formula; space group; experiment; method; result
InTeO3F; P2_1/c, monoclinic; -; HSE06+D3; "calculated minimum vertical gap between the valence and conduction bands 5.14 eV; calculated electronic band gap E_g with SOC included 4.36 eV; mass density 5.60 g cm⁻³; E_compound − E_competing phases 22 meV per atom"
NiTaCs2S4; C2/c, monoclinic; -; hybrid DFT (HSE06); "calculated minimum vertical gap between the valence and conduction bands 2.58 eV; calculated electronic band gap E_g with SOC included 2.57 eV"
SnCdCu2TeSe3; Cm, monoclinic; -; hybrid DFT (HSE06); "calculated minimum vertical gap between the valence and conduction bands 0.58 eV; calculated electronic band gap E_g with SOC included 0.49 eV"
ZnPdF6; R-3; -; hybrid DFT (HSE06); "calculated minimum vertical gap between the valence and conduction bands 3.92 eV; calculated electronic band gap E_g with SOC included 3.93 eV"
SnHgCu2Se3S; Cm, monoclinic; -; hybrid DFT (HSE06); "calculated minimum vertical gap between the valence and conduction bands 0.41 eV; calculated electronic band gap E_g with SOC included 0.36 eV"
magnesium orthotellurate (Mg3TeO6); R-3, rhombohedral; -; hybrid DFT (HSE06); "calculated minimum vertical gap between the valence and conduction bands 5.34 eV; calculated electronic band gap E_g with SOC included 5.11 eV"
ZrCuKS3; Cmcm, orthorhombic; optical gap 1.4 eV (at an unstated temperature, by diffuse reflectance, on a powder), band gap 1.4 eV (powder, diffuse reflectance); hybrid DFT (HSE06); "calculated minimum vertical gap between the valence and conduction bands 1.51 eV; calculated electronic band gap E_g with SOC included 1.47 eV"
osmium diselenide (OsSe2); Pnnm, orthorhombic; -; hybrid DFT (HSE06); "calculated minimum vertical gap between the valence and conduction bands 1.14 eV; calculated electronic band gap E_g with SOC included 0.76 eV"
Cu3AsS4; Pmn21; smallest direct gap 1.44 eV (optical and photocurrent spectra), band gap 1.24 eV, density 4.37 g/cm³ (orthorhombic, experimental); hybrid DFT (HSE06); "calculated minimum vertical gap between the valence and conduction bands 1.29 eV; calculated electronic band gap E_g with SOC included 1.29 eV; mass density 4.43 g cm⁻³; E_compound − E_competing phases -34 meV per atom"
diopside (calcium magnesium metasilicate); C2/c, monoclinic; -; hybrid DFT (HSE06); calculated minimum vertical gap between the valence and conduction bands 7.08 eV
ordered CuIn0.5Al0.5S2; I-4, tetragonal; -; hybrid DFT (HSE06); "calculated minimum vertical gap between the valence and conduction bands 2.11 eV; calculated electronic band gap E_g with SOC included 2.10 eV; mass density 4.11 g cm⁻³; E_compound − E_competing phases 3 meV per atom"
Sr4Al6O12S; I-43m; -; hybrid DFT (HSE06); calculated minimum vertical gap between the valence and conduction bands 4.45 eV
Al4CdAs4Se; R3m, rhombohedral; -; hybrid DFT (HSE06); "calculated minimum vertical gap between the valence and conduction bands 2.37 eV; calculated electronic band gap E_g with SOC included 2.13 eV"
Si19Te8; R3c, rhombohedral; -; hybrid DFT (HSE06); "calculated minimum vertical gap between the valence and conduction bands 1.44 eV; calculated electronic band gap E_g with SOC included 1.31 eV"
MgCd2ZnSe4; I-4; -; hybrid DFT (HSE06); "calculated minimum vertical gap between the valence and conduction bands 2.16 eV; calculated electronic band gap E_g with SOC included 2.03 eV; mass density 4.89 g cm⁻³; E_compound − E_competing phases 7 meV per atom"
In2BiSe4I; Pnma, orthorhombic; -; hybrid DFT (HSE06); "calculated minimum vertical gap between the valence and conduction bands 2.19 eV; calculated electronic band gap E_g with SOC included 1.75 eV"
In3O3N; R-3m, rhombohedral; -; hybrid DFT (HSE06); "calculated minimum vertical gap between the valence and conduction bands 1.41 eV; calculated electronic band gap E_g with SOC included 1.40 eV; mass density 7.08 g cm⁻³; E_compound − E_competing phases 71 meV per atom"
AlCuSeS; I2_12_12_1, orthorhombic; -; HSE06+D3; "calculated minimum vertical gap between the valence and conduction bands 2.76 eV; calculated electronic band gap E_g with SOC included 2.74 eV; mass density 4.31 g cm⁻³; E_compound − E_competing phases 8 meV per atom"
LiNiVO4; P4322; LiNiVO4 (spinel, Fd-3m): density 4.328 g/cm³ (X-ray density); hybrid DFT (HSE06); "calculated minimum vertical gap between the valence and conduction bands 4.25 eV; mass density 4.37 g cm⁻³; E_compound − E_competing phases 5 meV per atom"
Mo4SnBa5O18; C2, monoclinic; -; hybrid DFT (HSE06); "calculated minimum vertical gap between the valence and conduction bands 3.63 eV; calculated electronic band gap E_g with SOC included 3.62 eV; mass density 5.69 g cm⁻³; E_compound − E_competing phases 109 meV per atom"
2H delafossite silver aluminum oxide; -; AgAlO2 (Pna21): band gap 2.83 eV; hybrid DFT (HSE06); "calculated minimum vertical gap between the valence and conduction bands 4.08 eV; calculated electronic band gap E_g with SOC included 2.87 eV"
iridarsenite (iridium diarsenide); -; optical gap 1.0 eV (300 K, direct, approximate); hybrid DFT (HSE06); "calculated minimum vertical gap between the valence and conduction bands 1.61 eV; calculated electronic band gap E_g with SOC included 1.34 eV"
C6H10O2N2·H2O; P-1, triclinic; -; hybrid DFT (HSE06); calculated minimum vertical gap between the valence and conduction bands 6.19 eV
Sr2PBr; R-3m; -; hybrid DFT (HSE06); "calculated minimum vertical gap between the valence and conduction bands 2.37 eV; calculated electronic band gap E_g with SOC included 2.21 eV"